{"compound": "NbRhSi", "space_group": "Pnma, No. 62", "method": "r2SCAN", "bulk modulus K [GPa]": 239}
{"compound": "Li4TiO4", "space_group": "Cmcm", "method": "r2SCAN", "bulk modulus K [GPa]": 87}
{"compound": "LiNbO3-type PbNiO3", "method": "r2SCAN", "bulk modulus K [GPa]": 149}
{"compound": "Rb3LaSb2O6", "space_group": "P-3m1, No. 164", "method": "r2SCAN+rVV10", "bulk modulus K [GPa]": 41}
{"compound": "Sr2Pd2Sn", "space_group": "Fdd2, No. 43", "method": "r2SCAN", "bulk modulus K [GPa]": 53}
{"compound": "ZnHPO4·H2O", "space_group": "P1, No. 1", "method": "r2SCAN+rVV10", "bulk modulus K [GPa]": 41}
{"compound": "Li12Mg6Al", "space_group": "R-3, No. 148", "method": "r2SCAN+rVV10", "bulk modulus K [GPa]": 21}
{"compound": "CaAg2O4", "space_group": "I41/a, No. 88", "method": "r2SCAN+rVV10", "bulk modulus K [GPa]": 117}
{"compound": "MgTiV(PO4)3", "space_group": "R3c, No. 161", "method": "r2SCAN+U", "bulk modulus K [GPa]": 138}
{"compound": "Nb2V2C3", "space_group": "C2/m, No. 12", "method": "r2SCAN", "bulk modulus K [GPa]": 235}
{"compound": "TlBiS2", "space_group": "R-3m, No. 166", "expt.": "bulk modulus 37.65 GPa (powder, equation of state under pressure)", "method": "r2SCAN", "bulk modulus K [GPa]": 46}
{"compound": "Ca2AlO3Br", "space_group": "P4/nmm", "method": "r2SCAN", "bulk modulus K [GPa]": 46}
{"compound": "LiGe3SbTe5", "space_group": "R3m", "method": "r2SCAN", "bulk modulus K [GPa]": 32}
{"compound": "BaTi2O5", "space_group": "C2, No. 5", "method": "r2SCAN+rVV10", "bulk modulus K [GPa]": 137}
{"compound": "HgZnTe2", "space_group": "P-4m2, No. 115", "method": "r2SCAN+rVV10", "bulk modulus K [GPa]": 48}
{"compound": "HgCdTeSe", "space_group": "I212121, No. 24", "method": "r2SCAN+rVV10", "bulk modulus K [GPa]": 48}
{"compound": "Sc3ZrN4", "space_group": "Pm-3m, No. 221", "method": "r2SCAN", "bulk modulus K [GPa]": 229}
{"compound": "CoPd2F9", "space_group": "P-3, No. 147", "method": "r2SCAN", "bulk modulus K [GPa]": 43}
{"compound": "Ga4GeSb2Se", "space_group": "I-42m, No. 121", "method": "r2SCAN+rVV10", "bulk modulus K [GPa]": 58}
{"compound": "Sc3Zr3N4", "space_group": "C2/m, No. 12", "method": "r2SCAN", "bulk modulus K [GPa]": 161}
{"compound": "Sc2Zr3C4", "space_group": "C2/m, No. 12", "method": "r2SCAN", "bulk modulus K [GPa]": 157}
{"compound": "K6CoS4", "space_group": "P63mc, No. 186", "method": "r2SCAN", "bulk modulus K [GPa]": 25}
{"compound": "La4SnBi2", "space_group": "I-42d", "method": "PBEsol", "bulk modulus K [GPa]": 54}
{"compound": "Ga2Si2O7", "space_group": "P-1, No. 2", "method": "r2SCAN", "bulk modulus K [GPa]": 137}
{"compound": "4H-BaRhO3", "space_group": "P63/mmc, No. 194", "method": "r2SCAN", "bulk modulus K [GPa]": 123}
{"compound": "calcite-type MnCO3", "expt.": "bulk modulus 107 GPa", "method": "r2SCAN+U", "bulk modulus K [GPa]": 110}
{"compound": "CoRu3", "space_group": "P-6m2, No. 187", "method": "r2SCAN", "bulk modulus K [GPa]": 291}
{"compound": "Nb4AlC2", "space_group": "P63/mmc, No. 194", "method": "PBEsol", "bulk modulus K [GPa]": 207}
{"compound": "Hf5MnZn4", "space_group": "P4/mmm, No. 123", "method": "r2SCAN", "bulk modulus K [GPa]": 133}
{"compound": "Sr3Ni2O5", "space_group": "Immm, No. 71", "method": "r2SCAN+U", "bulk modulus K [GPa]": 122}
{"compound": "Cu8Be", "space_group": "I4/mmm, No. 139", "method": "r2SCAN", "bulk modulus K [GPa]": 163}
{"compound": "ScTe", "space_group": "Fm-3m, No. 225", "method": "r2SCAN", "bulk modulus K [GPa]": 68}